Calculated properties

| Crystal | Symmetry | System | Functional | Remark | Result | experimental value |
|---|---|---|---|---|---|---|
| LiV2F5 | I4_1/amd | - | r2SCAN+U | - | cell volume per atom 13.5 Å³ per atom | - |
| ZnBeSe2 | I-42d | - | HSE | - | calculated smallest direct band-gap energy E_g,dir 3.57 eV; calculated density 4.83 g/cm3; energy relative to competing phases 13 meV per atom | - |
| BiCuS2 | P21/m | - | HSE06+D3 | - | cell volume per atom 20.9 Å³ per atom | BiCuS2 (Pnma): volume 21.85 Å³/atom (diffraction) |
| Na3Ni2AlO6 | C2/m | - | r2SCAN+U | - | magnetization M 0.00 Bohr magnetons per atom | - |
| FeZrOF5 | Pmc2_1 | - | GGA-PBE | - | ΔH_f -2.88 eV/atom | - |
| Li2Yb8O9 | P-31m | - | r²SCAN | - | magnetization M 0.00 Bohr magnetons per atom | - |
| lead hydroxide iodide (Pb(OH)I) | Pnma | - | r2SCAN+rVV10 | - | magnetization M 0.00 Bohr magnetons per atom | - |
| HgVCl4 | Imma | - | PBE+U | - | cell volume per atom 27.3 Å³ per atom | - |
| Ca2FeGaO6 | P2_1/c | - | GGA-PBE | - | largest atom-resolved magnetic moment 2.18 μ_B; saturation magnetic polarisation J_s 0.00 T; ferromagnetic stabilization energy relative to the lowest competing magnetic order -15 meV per magnetic atom | - |
| Tb2WB6 | P6/mmm | - | GGA-PBE | - | cell volume per atom 10.8 Å³ per atom | - |
| RbOH·H2O | Cmc2_1 | - | rev-vdW-DF2 | - | calculated density 2.89 g/cm3; energy relative to competing phases -47 meV per atom | - |
| UFe2SiC | Cmcm | - | GGA-PBE | - | largest atom-resolved magnetic moment 0.99 μ_B; saturation magnetic polarisation J_s 0.00 T; Fermi-level spin polarization magnitude 0.0 %; ferromagnetic stabilization energy relative to the lowest competing magnetic order -1 meV per magnetic atom | - |
| CaSnN2 | Pna21 | - | r²SCAN | - | cell volume per atom 16.5 Å³ per atom | - |
| BeH2B2O5 | P1 | - | r2SCAN0 | - | calculated bandgap 10.44 eV | - |
| TlLuF4 | Pmc21 | - | optB86b-vdW | - | calculated bandgap 3.65 eV | - |
| digadolinium carbide (Gd2C) | P6_3/mmc | - | GGA-PBE | - | ΔH_f 0.04 eV/atom | - |
| CaMn2Si2 | I4/mmm | - | GGA-PBE | - | largest atom-resolved magnetic moment 1.99 μ_B; saturation magnetic polarisation J_s 0.00 T; Fermi-level spin polarization magnitude 0.0 %; ferromagnetic stabilization energy relative to the lowest competing magnetic order -17 meV per magnetic atom | - |
| GdRhSi | P-6m2 | - | GGA-PBE | - | calculated density 8.04 g/cm3; E_coh 5.57 eV/atom; electronic DOS g(E_F) 0.82 per eV per atom | - |
| Sc4AsP2 | R-3m | - | r²SCAN | - | cell volume per atom 20.8 Å³ per atom | - |
| NiCo2O2(BO3) | P2/m | - | r²SCAN | the magnetic order is undecided | largest atom-resolved magnetic moment 2.45 μ_B; saturation magnetic polarisation J_s 0.15 T; Fermi-level spin polarization magnitude 49 % | - |
| Na3NbS4 | P-43m | - | r²SCAN | - | ΔH_f -1.25 eV/atom | - |
| Ti8O11 | P1 | - | r2SCAN+U | - | largest atom-resolved magnetic moment 0.89 μ_B; saturation magnetic polarisation J_s 0.11 T | - |
| ordered Cs0.25Li0.75F | P-62c | - | GGA-PBE | - | calculated bandgap 6.04 eV | - |
| Ba6La2NiC | P-3m1 | non-spin-polarized | r²SCAN | - | ΔH_f 0.03 eV/atom | - |
| Li2CuO2 | Immm | - | r2SCAN+rVV10 | - | largest atom-resolved magnetic moment 0.63 μ_B; saturation magnetic polarisation J_s 0.00 T; ferromagnetic stabilization energy relative to the lowest competing magnetic order -4 meV per magnetic atom | ordered moment 0.96 μB (orthorhombic Immm, for Cu, powder neutron diffraction), saturation moment per atom 0.198 μB (single crystal, in a saturating field, 1.45 K, pulsed-field magnetization to 60 T) |
| Ca2P2Se6 | P2_1/c | - | HSE | - | calculated bandgap 3.14 eV | - |
| Li2RaSi2 | I4/mmm | - | r²SCAN | - | calculated density 4.19 g/cm3; energy relative to competing phases 80 meV per atom; E_coh 3.06 eV/atom; electronic DOS g(E_F) 0.48 per eV per atom | - |
| K3CrH5 | P4/mmm | - | r²SCAN | - | cell volume per atom 19.4 Å³ per atom | - |
| Li4CeTl3 | Im-3m | - | GGA-PBE | - | largest atom-resolved magnetic moment 1.07 μ_B; saturation magnetic polarisation J_s 0.00 T; Fermi-level spin polarization magnitude 0.0 %; ferromagnetic stabilization energy relative to the lowest competing magnetic order -6 meV per magnetic atom | - |
| MnFeO(BO3) | Pnma | - | r2SCAN+U | - | calculated density 4.32 g/cm3; energy relative to competing phases 10 meV per atom | - |
| TlPb7Cl15 | R3m | - | r2SCAN+rVV10 | - | magnetization M 0.00 Bohr magnetons per atom | - |
| Sillén X1 phase BaBiO2Br | - | - | vdW-DF3-opt2 | - | cell volume per atom 22.8 Å³ per atom | - |